We ran PBEsol on CaPb2Sb2 (No. 164) (remark: doubtful) and found that its density of states within about 0.2 eV of the Fermi energy is 0.294 states/eV per atom.
When Al4P3As (R3m) (+6.75% shear strain between [1-100] and [0001]) is calculated with r²SCAN+D3(BJ), the reciprocal of the direction-averaged inverse hole effective mass is 0.357 m_0, the energy relative to the unstrained structure is 13.78 meV/atom and the shear component of the stress tensor is 3.202 GPa.
We ran PBEsol on Ba2ScTaO6 (No. 25) and found that its formation enthalpy is -3.27 eV per atom.
We ran PET-OMat-S+D3(BJ) (machine-learned potential) on ordered GaP0.8As0.2 (No. 82) and found that its second-order elastic constant C44 is 62.40 GPa, its Poisson's ratio (Voigt–Reuss–Hill average) is 0.243, its Vickers hardness (empirical model) is 7.306 GPa, its polycrystalline longitudinal elastic wave velocity vl is 5.693 km s⁻¹, its transverse elastic wave velocity in the polycrystal is 3.318 km s⁻¹ and its Debye temperature from elastic constants is 399.2 K.
When InGa3Se2S2 (No. 156) (pressure: 4 GPa) is calculated with PBE+D3(BJ), the reciprocal of the direction-averaged inverse hole effective mass is 0.273 m_0.
We ran LAK on Ba2BiTaO6 (No. 123) (pressure: 7.5 GPa) (remark: doubtful) and found that its density of states within about 0.2 eV of the Fermi energy is 0.098 states/eV per atom.
We ran PBEsol+SOC on ZrNbNi2 (Pm) (-3.6% uniaxial strain along [010]) and found that its density of states within about 0.2 eV of the Fermi energy is 1.099 states/eV per atom and its mean Fermi velocity ⟨vF⟩ is 2.139 10⁵ m/s.
We ran PBEsol on NiO (R-3m) and found that its shear modulus (VRH average) is 76.18 GPa, its Young's modulus (Voigt–Reuss–Hill average) is 205.2 GPa, its second-order elastic constant C11 is 323.1 GPa, its second-order elastic constant C12 is 166.4 GPa, its second-order elastic constant C13 is 185.7 GPa and its second-order elastic constant C33 is 287.1 GPa. When NiO (R-3m) is measured, the shear modulus is 90.5 GPa (trigonal, single crystal, 296 K, Hill average from single-crystal constants, ultrasonic pulse) and the Young's modulus is 231.9 GPa (single crystal, 298 K, Voigt-Reuss-Hill average of measured pseudocubic elastic constants).
We ran PBEsol on NbRu4MoC6 (No. 187) and found that its density of states within about 0.4 eV of the Fermi energy is 0.516 states/eV per atom.
When TaSnSe4 (No. 164) is calculated with PBE+D3(BJ) (remark: without LO-TO splitting), the highest Γ-point phonon frequency is 270 cm^-1.
When Zn3InGaO6 (No. 160) (-3% uniaxial strain parallel to [0001]) is calculated with PBE, the mean lateral strain ε_lat is 0.981 %.
When AlB5N6 (Amm2) (at 4.5 GPa) is calculated with PBE+D3(BJ), the cell length a is 6.060 angstrom, the lattice constant b is 2.576 angstrom, the length of lattice vector c is 13.70 angstrom, the ρ is 2.564 g cm⁻³, the mean NN distance is 1.468 angstrom and the distance from nitrogen to the closest atom in its first coordination shell is 1.371 angstrom.
We ran HSE06 on Hf2ZrSiO8 (No. 6) (cell parameters taken from Hf2ZrTiO8) and found that its calculated minimum vertical band gap is 5.612 eV.
We ran GFN1-xTB (tight binding) on In4NAs3 (No. 65) and found that its average volume per atom is 17.8 Å3/atom.
We ran EAM (force field) on auricupride (AuCu3) (-0.8% (001) biaxial strain) and found that its energy relative to the unstrained structure is 0.875 meV/atom and its half-trace of the in-plane stress tensor (compression negative) is -1.381 GPa.
When GeSiO4 (P21212) (at 8 GPa) is calculated with rigid-ion Morse (force field), the average volume per atom is 8.6 Å3/atom.
We ran SevenNet-0 (machine-learned potential) on Ti2NbAlC2 (P3m1) and found that its formation enthalpy is -0.77 eV per atom.
When IrMoO5 (No. 38) (+1.2% (001) biaxial strain) is calculated with r2SCAN, the first-shell O bond distance (max.) is 2.052 angstrom and the (001) out-of-plane strain is -0.498 %.
When zinc-blende Si0.5Ge0.5 is calculated with GW (G₀W₀@PBE), the calculated E_gap is 1.01 eV. Measurements on Si0.5Ge0.5 (alloy, amorphous) find an optical gap of 1.45 eV (film, hydrogenated a-Si,Ge:H, about 50 at.% Ge, glow discharge, Tauc plot).
We ran HSE06 on Ga3PAs2 (I-4m2) (on the lattice of Al3PAs2) and found that its calculated E_gap is 1.74 eV.
When La4Se3O4 (No. 38) is calculated with MACE-MPA-0 (machine-learned potential), the average volume per atom is 21.1 Å3/atom. Experiment gives La4Se3O4 (Amm2) a volume of 21.19 Å³/atom (diffraction).
We ran PBE on corundum-type indium oxide (+1% (0001) biaxial strain) (remark: without LO-TO splitting) and found that its highest Γ-point phonon frequency is 554 cm^-1. In the lab, In2O3 (R-3c) shows a highest zone-centre phonon of 590 cm⁻¹ (the highest Raman-active mode, of Eg symmetry, at room temperature, by Raman scattering, on a powder).
When Heusler LiPd2Ge (Fm-3m) is calculated with SevenNet-l3i5 (machine-learned potential), the shear modulus (VRH average) is 20.25 GPa, the Young's modulus (Voigt–Reuss–Hill average) is 57.60 GPa, the second-order elastic constant C11 is 130.1 GPa, the second-order elastic constant C12 is 120.4 GPa, the second-order elastic constant C44 is 46.88 GPa and the Poisson's ratio (Voigt–Reuss–Hill average) is 0.422.
When a sheet of ZrMo2O8 (+1% biaxial strain in its plane) is calculated with PBE+D2, the ionisation energy is 8.76 eV.
We ran MACE-MPA-0 (machine-learned potential) on ZrSnS4 (No. 82) (remark: doubtful: it relaxed to a cell whose proportions differ from the given one's by over 8%) and found that its average volume per atom is 35.2 Å3/atom.
When B2NSb (No. 156) is calculated with SevenNet-l3i5 (machine-learned potential) (remark: doubtful: it relaxed to a cell whose proportions differ from the given one's by over 8%), the average volume per atom is 11.9 Å3/atom.
We ran PBE+D3(BJ) on MgZn3S3Te (P3m1) and found that its calculated E_gap is 0.41 eV.
We ran r2SCAN on cubic strontium titanate (-1% uniaxial strain parallel to [001]) (remark: without LO-TO splitting) and found that its highest Γ-point phonon frequency is 562 cm^-1. As measured, unstrained SrTiO3 (cubic perovskite, Pm-3m) has a highest zone-centre phonon of 546 cm⁻¹ (earlier experimental reports).
When InGa4PSb4 (No. 160) (+2% (10-10) biaxial strain) is calculated with vdW-DF-cx, the density of states within about 0.2 eV of the Fermi energy is 0.071 states/eV per atom.
We ran PBEsol on Ti2TaAl5 (No. 25) and found that its calculated E_gap is 0.00 eV.
When InAlPSb (No. 115) is calculated with TPSS (remark: doubtful: the gap is so narrow that the bands may be inverted), the reciprocal of the direction-averaged inverse hole effective mass is 0.111 m_0.
We ran r²SCAN+rVV10 on TiSnTe4 (No. 156) and found that its average volume per atom is 30.5 Å3/atom.